Computed values

Compound, Symmetry, Case, experimental value, Functional, Remark, Result
intermetallic ErAu4, I4/m, -, -, PBEsol+SOC, -, average DOS within approximately ±0.2 eV of the Fermi level 1.480 states/eV per atom; maximum local spin moment 2.434 Bohr magnetons; largest absolute orbital contribution to an atom's magnetic moment 3.279 Bohr magnetons
intermetallic Y4AuAg3, P4/mmm, "neutral antisite Y on the Au sublattice (Y_Au), 32-atom simulation cell", -, rVV10, -, average DOS within approximately ±0.4 eV of the Fermi level 1.005 states/eV per atom
barium manganite (BaMnO3), R3m, "neutral vacant O site (Va_O) (site 1 of 3), 30-atom simulation cell", -, optB88-vdW, -, calculated widest band gap in the vicinity of the Fermi level 0.881 eV; calculated E_LUMO − E_HOMO 0.881 eV
intermetallic SrLa5In4, P4/mmm, "(110) surface, 11.0 Å thick film", -, optPBE-vdW, -, average DOS within approximately ±0.2 eV of the Fermi level 1.244 states/eV per atom
lithium vanadium titanium selenide (LiVTiSe4), Cm, "(010) surface, 6.9 Å thick film", -, PBEsol, -, valence band maximum below the vacuum level 5.10 eV
3R-copper indium oxide, -, -, -, evGW@r2SCAN, -, calculated widest band gap in the vicinity of the Fermi level 2.159 eV; calculated E_LUMO − E_HOMO 2.159 eV
alpha-PbO2-type manganese difluoride, -, "neutral vacant Mn site (Va_Mn), 24-atom simulation cell", undoped MnF2 (phase not stated): band gap = 9.9 eV (polymorph uncertain), DSH, -, calculated widest band gap in the vicinity of the Fermi level 6.385 eV; calculated E_LUMO − E_HOMO 6.385 eV; net spin magnetization integrated over the cell 3 Bohr magnetons; maximum local spin moment 4.718 Bohr magnetons
CaZn2AlSi, -, "(100) film, about 12 Å thick ({100} on the underlying tetragonal axes)", -, HSE06, -, average DOS within approximately ±0.2 eV of the Fermi level 0.295 states/eV per atom
GeCr2VSe6, R3, -, -, r2SCAN, -, cell parameter a 6.464 Å; c-axis length 17.23 Å
calcium zirconium iridium silicide (CaZrIr4Si4), P4/mmm, "Pt substitutional on Ir (Pt_Ir), on 1 of 12 sublattice sites", -, r2SCAN, -, "cell parameter a 4.016 Å; c-axis length 9.950 Å; doped-site bond distance d_avg, averaged over the 4 nearest neighbours 2.434 Å; relative change in mean atomic volume 0.158 %"
intermetallic La4Pt3Au, Pm-3m, "neutral vacant Au site (Va_Au), 32-atom simulation cell", -, r2SCAN, -, average DOS within approximately ±0.4 eV of the Fermi level 0.556 states/eV per atom
sodium lead manganese bromide (Na2PbMnBr6), R3, "S substitutional on Br (S_Br) (site 1 of 2), on 1 of 18 sublattice sites", -, HSE06, -, "cell parameter a 7.362 Å; c-axis length 19.72 Å; doped-site bond distance d_avg, averaged over the 4 nearest neighbours 2.741 Å; relative change in mean atomic volume -1.229 %"
intermetallic ZrRh5Al4, P4/mmm, -, -, LDA, -, average DOS within approximately ±0.2 eV of the Fermi level 0.350 states/eV per atom
C49 titanium disilicide, Cmcm, "Mo substitutional on Si (Mo_Si) (12-fold site), with 12.5% molybdenum", -, PBEsol, -, average DOS within approximately ±0.4 eV of the Fermi level 0.478 states/eV per atom
silver tin antimonide (AgSn4Sb5), I4/mmm, "(110) surface, 12.0 Å thick film", -, r2SCAN+SOC, -, calculated band gap 0.00 eV
molybdenum dioxide (MoO2), -, "(110) slab, film thickness ~10 Å", -, rev-vdW-DF2, -, calculated band gap 0.00 eV
intermetallic Nb2MoCo, P4/mmm, -, -, SevenNet-l3i5 (machine-learned potential), -, bulk modulus K 205 GPa
lanthanum disilicate (La2Si2O7), C2/m, "(110) surface, 11.4 Å thick film", -, r2SCAN, -, valence band maximum below the vacuum level 5.62 eV
ordered HfSSe0.25Te0.75, P3m1, "Br substitutional on S (Br_S) (site 2 of 4), on 1 of 12 sublattice sites", -, r2SCAN, doubtful: it includes the strain energy of another functional's geometry, ΔE_sub 0.44 eV
Ti5Mo3, P4/mmm, "(110) surface, 9.0 Å film", -, LDA, doubtful: it includes the strain energy of another functional's geometry, surface formation energy 2.35 J m⁻²
orthorhombic AGSe, -, -, "AgGaSe2 (Pna21): band gap = 1.83 eV (nanostructure, UV-vis absorption edge extrapolation)", PBEsol+D3, -, calculated band gap 0.38 eV
intermetallic NbW2MoCo8, P3m1, -, -, vdW-DF2, -, average DOS within approximately ±0.4 eV of the Fermi level 1.512 states/eV per atom
AcZnAsO, P4/nmm, "(101) surface, 11.3 Å film", -, HSE06, -, conduction band minimum below the vacuum level 1.35 eV
niobium nitride (Nb3N), Pnma, "(001) surface, 8.1 Å thick film", -, HISS+SOC, -, WF 3.39 eV
intermetallic Rh5Co7, P3m1, -, -, PBEsol, -, average DOS within approximately ±0.4 eV of the Fermi level 1.218 states/eV per atom; DOS spin polarization near EF -10.47 %; maximum local spin moment 1.892 Bohr magnetons
PdNi3GeSi3, R3, "Pt substitutional on Pd (Pt_Pd), on 1 of 4 sublattice sites", -, PBEsol, -, average DOS within approximately ±0.4 eV of the Fermi level 0.402 states/eV per atom
intermetallic LaNi2Al5, Immm, "(010) surface, 14.0 Å thick film", -, HSE12s+SOC, doubtful: it includes the strain energy of another functional's geometry, surface formation energy 1.70 J m⁻²
strontium tin oxide (Sr4SnO6), R-3c, -, -, HSE06, -, calculated widest band gap in the vicinity of the Fermi level 4.728 eV; calculated E_LUMO − E_HOMO 4.728 eV
intermetallic CoPt2Ni, R-3m, -, -, r2SCAN-L, -, net spin moment 0.80 μ_B/atom
Ta2W2MoS10, -, "neutral Ta-on-W antisite (site 1 of 2) in a sheet, 30-atom cell, from the pure elements", -, PET-OMat-S (machine-learned potential), -, defect formation enthalpy ΔHf -0.63 eV
magnesium nickel bromide (Mg2NiBr6), C2/m, "2D slab, number of layers: 1", -, rVV10, -, net spin moment 0.22 μ_B/atom
ordered In0.25Al0.75P0.5Sb0.5, R3m, -, -, HSE06, -, calculated widest band gap in the vicinity of the Fermi level 1.172 eV; calculated E_LUMO − E_HOMO 1.172 eV